First-principles data

4H-NbSe2 (space group P-6m2); r2SCAN+rVV10; ΔH$_{f}$: -1.01 eV atom⁻¹
orthorhombic-I zirconia; HSE06+D3; calculated minimum direct band gap: 5.62 eV; ρ$_{calc}$: 6.22 g/cm3; energy relative to the most stable decomposition products: 6 meV/atom; vs measured: ZrO2 (monoclinic baddeleyite, P21/c): density = 5850 kg/m³ (298 K); ZrO2 (monoclinic, P21/c): smallest direct gap = 5.3 eV (electron energy loss spectroscopy)
CuZnGaTe$_{3}$ (space group No. 8); r2SCAN+rVV10; shear modulus G: 27 GPa; modulus of elasticity in tension: 69 GPa
CrMn$_{4}$Co$_{10}$Ga$_{5}$ (space group No. 166); DFT-r2SCAN; shear modulus G: 97 GPa; modulus of elasticity in tension: 249 GPa
SrGeOSe2 (space group P212121), (001) surface; r2SCAN+rVV10; E$_{surf}$: 0.57 J/m^2
Sr$_{4}$ZrN$_{4}$ (space group No. 2), (1$\bar{1}$3) facet; DFT-r2SCAN; E$_{surf}$: 0.89 J/m^2
kappa-alumina; DFT-HSE06; calculated electronic band gap: 7.00 eV; vs measured: Al2O3 (α, R-3c): band gap = 8.7 eV (single crystal)
Sc$_{3}$HfO (space group No. 123); r2SCAN, with independent particles; Im(ñ) of the film at 193 nm: 1.53; Re(ñ) of the film at 193 nm: 1.15
Ti$_{4}$NbC$_{4}$ (space group No. 87), (001) facet; DFT-r2SCAN; E$_{surf}$: 1.85 J/m^2
Zr$_{3}$AlC (space group No. 63), (023) facet; DFT-r2SCAN; E$_{surf}$: 1.98 J/m^2
RaLaMn$_{2}$O$_{6}$ (space group No. 123); r2SCAN+U; shear modulus G: 100 GPa; modulus of elasticity in tension: 250 GPa
Fe$_{3}$InSi$_{2}$ (space group No. 191); DFT-r2SCAN; maximum on-site magnetic moment: 2.09 μ_B; μ_0M_s: 0.00 T; magnitude of the spin polarisation P at the Fermi energy: 0.00 %; min(E$_{non}$-FM) − E$_{FM}$: -62 meV per magnetic atom